Simulation summary

Calculations on a neutral Cu vacancy (V_{Cu}) in Al5 Cu1 Mo2 (space group No. 123) (32-atom cell, chemical potentials of the pure elements) with GGA-PBEsol (remark: doubtful: it includes the strain energy of another functional's geometry) yield a defect formation enthalpy ΔH_f of 1.66 eV.

With GFN1-xTB (tight binding), we obtain for Sn-site Ga (Ga_{Sn}) in Ge7 Sn1 (space group No. 160) (1 of 4 replaced) a N(E) within ~0.4 eV of E_F of 0.117 states/eV per atom.

Calculations on C-site B (B_{C}) in C2 Hf1 Ta1 (space group No. 166) (1 of 14 replaced) with PET-MAD-S 1.6 (machine-learned potential) yield a substitution energy E_sub of 0.46 eV.

Calculations on In1 Li2 O4 Sc1 (space group No. 119) with GGA-PBEsol yield a cell volume per atom of 10.5 Å3/atom.

Calculations on pyrite palladium diselenide(110) surface (t_film = 6.7 Å) with optB88-vdW yield a N(E) within ~0.2 eV of E_F of 0.578 states/eV per atom.

Calculations on Fe-site Co (Co_{Fe}) in lithium iron(III) oxide (space group No. 141) (1 of 8 replaced) with GGA-PBEsol yield a cell length a of 3.978 Å, a c of 8.163 Å, a mean dopant–neighbour distance over the 6 closest atoms of 1.924 Å and a volumetric strain based on volume per atom of -0.122 %.

Calculations on zinc-blende copper(I) bromide(110) surface (t_film = 10.1 Å) with HSE yield an IP of 6.16 eV.

Calculations on a two-dimensional crystal of Mo1 O6 W1 (space group No. 6) (layer count 2) with GGA-PBEsol (remark: doubtful) yield an IP of 8.74 eV.

With GGA-PBEsol, we obtain for a neutral O interstitial in GaAlO3 (space group R3) (40-atom cell) a calculated maximum bandgap in the neighbourhood of the Fermi energy of 3.479 eV and a calculated E_gap (HOMO-LUMO) of 3.479 eV. Measurements on GaAlO3 (alloy, R-3c) find a band gap of 6.45 eV (film, XPS energy-loss onset).

With GGA-PBE, we obtain for Hf1 Si2 Ti1(100) surface (space group No. 31) (t_film = 3.7 Å) (remark: doubtful: it includes the strain energy of another functional's geometry) a surface energy γ of 1.95 J/m2.

With GGA-PBE, we obtain for N2 Sc1 Ti1 (space group No. 166) a N(E) within ~0.4 eV of E_F of 0.302 states/eV per atom.

Calculations on Ge1 Sn1(110) surface (space group No. 216) (slab thickness 10.8 Å, H-passivated) with GGA-PBEsol yield a surface energy γ relative to the bulk crystal and gas-phase H2 of 0.438 J/m2.

Calculations on SnSi5C6 (space group P3m1) with HSE yield a calculated maximum bandgap in the neighbourhood of the Fermi energy of 1.542 eV and a calculated E_gap (HOMO-LUMO) of 1.542 eV.

With PET-OMAD-S (machine-learned potential), we obtain for As substituting for Te in RhTe2 (space group Pa-3) (1 in 16) a substitution energy E_sub of -0.17 eV.

With r²SCAN+SOC, we obtain for the (11-20) surface of CoNiGeSi3 (space group R3m) (7.7 Å film) a N(E) within ~0.2 eV of E_F of 0.407 states/eV per atom.

With PBE+D4, we obtain for indium nitride(110) surface (space group No. 216) (t_film = 5.3 Å) an IP of 5.15 eV.

With PET-OMAD-S (machine-learned potential), we obtain for Ag1 Cu2 Sn1 (space group No. 187) (remark: without LO-TO splitting) a highest optical phonon frequency at Γ of 250 cm^-1.

Calculations on cubic Mo4GaS8(001) surface (t_film = 9.7 Å) with r²SCAN+D3(BJ)-ATM yield a total magnetic moment per atom of 0.07 μ_B/atom.

Calculations on Al2 In2 N3 P1 (space group No. 8) with MACE-MPA-0+D3(BJ) (machine-learned potential) yield a ΔE_f of -0.56 eV/atom.

With GGA-PBE, we obtain for Si-site B (B_{Si}) (site 2 of 8) in Ge1 Si2 (space group No. 1) (1 of 16 replaced) a substitution energy E_sub of 0.68 eV.

Calculations on tetragonal γ-lithium aluminate(001) surface (t_film = 6.3 Å) with HSE06@PBE yield a calculated band gap of 5.52 eV.

With PBE0, we obtain for Hg4TiGeSe8 (space group C2) (remark: doubtful: it includes the strain energy of another functional's geometry) an energy of mixing ΔE_mix (reference states: Hg2GeSe4 and Hg2TiSe4, both in space group I-4) of 0.642 meV/atom.

Calculations on Si4 Ti1 Zr1(010) surface (space group No. 38) (t_film = 5.4 Å) with GGA-PBE yield a mean distance to the closest neighbouring atom of 2.520 Å, a film thickness (nucleus to nucleus) of 3.940 Å and a minimum nearest-neighbour distance of 2.380 Å.

Calculations on Ru8Ge2BP (space group I4mm) with GGA-PBEsol yield a ΔE_f of 0.02 eV/atom.